DFT results

rVV10 predicts that CuAgSeO₄ in I-4, No. 82 has a formation energy of -0.50 eV/atom.
DFT-r2SCAN gives Ga₂ZnPo₄ in Aem2, No. 39 (remark: doubtful: it includes the strain energy of another functional's geometry) a formation energy of -0.26 eV/atom.
PET-OMAD-S (machine-learned potential) gives PtNiMg₄S₈ in C2/m, No. 12 (under uniaxial strain of -0.8% in the [100] direction) a volume of 19.1 Å³/atom.
DFT-HSE06 gives BiAlMg₂O₆ in R3, No. 146 ((0001) biaxial strain, ε = +0.8%) a lattice constant a of 5.187 Å, a lattice constant c of 13.68 Å, a density of 5.949 g/cm³, a mean distance to the nearest neighbour of 1.974 Å, a shortest distance from Mg to its first shell of neighbours of 2.029 Å and a longest distance from Mg to its first shell of neighbours of 2.170 Å.
r²SCAN+rVV10 predicts that Sr4AuZn3 in Pmm2 has a volume of 30.2 Å³/atom.
HSE12s predicts that GaSc₃In₂N₆ in Pm, No. 6 has a theoretical smallest direct gap of 2.811 eV.
MGGAC predicts that CScMo in P3m1, No. 156 has a density of states within about 0.2 eV of the Fermi level of 0.482 states/eV per atom.
optB86b-vdW gives W₂TiTa in P4₂/mmc, No. 131 (remark: doubtful: it includes the strain energy of another functional's geometry) an energy relative to the Fm-3m order of 11.07 meV/atom.
r²SCAN+D3(BJ) predicts that C₁₀H₈Br₂Cl₂P₂Pt in P-1, No. 2 has a formation energy of -0.13 eV/atom.
DFT-r2SCAN gives PbHfO3 in Amm2 a volume of 14.2 Å³/atom. Measurements on PbHfO3 (Pbam) find a volume of 14.10 Å³/atom (100 K, diffraction).
r²SCAN+rVV10 predicts that CuSiO3 in Pmma (remark: not the ground state) has a theoretical band gap of 1.32 eV. When CuSiO3 (dehydrated dioptase, R-3) is measured, the band gap is 3.52 eV (powder, 300 K, UV-VIS reflectance).
PET-OMat-S (machine-learned potential) gives V₂Zr₄Ge₅ in Ibam, No. 72 a shear modulus (Hill average) of 84.28 GPa, a Young's modulus (Hill average) of 207.6 GPa, a Poisson's ratio (Hill average) of 0.232, a longitudinal speed of sound in a polycrystal of 5.804 km/s, a transverse speed of sound in a polycrystal of 3.431 km/s and an elastic Debye temperature of 435.9 K.